Simulation summary

In experiments on Cu (Fm-3m), a = 3.62 Å (fcc) and the density is 8.9 g/cm³ (fcc, 298 K). With DFT-PBEsol, we obtain for Cu a lattice parameter a of 3.571 angstrom, a density ρ of 9.267 g/cm3 and an average distance from each atom to its closest neighbor of 2.525 angstrom.
In experiments on FeAs (Pnma), a = 5.439, b = 3.373, c = 6.028 Å (diffraction, on the paper's own axes) and the density is 7.83 g/cm³ (298 K). With DFT-PBEsol, we obtain for MnP-type FeAs (Pnma) a lattice parameter a of 5.383 angstrom, a unit-cell edge length b of 3.219 angstrom, a lattice constant c of 5.961 angstrom, a density ρ of 8.410 g/cm3, an average distance from each atom to its closest neighbor of 2.304 angstrom and a shortest Fe–neighbor distance in the first coordination shell of 2.304 angstrom.
Calculations on Sb₄SeTe₅ (Cm) with r2SCAN+D3(BJ) yield a lattice parameter a of 15.21 angstrom, a unit-cell edge length b of 4.206 angstrom, a lattice constant c of 10.17 angstrom, a density ρ of 6.178 g/cm3, an average distance from each atom to its closest neighbor of 2.806 angstrom and a conventional unit-cell parameter β of 95.98 °.
With PBE+U, we obtain for Eu₃WC₇ (Cmcm) a lattice parameter a of 3.885 angstrom, a unit-cell edge length b of 13.39 angstrom and a lattice constant c of 13.05 angstrom.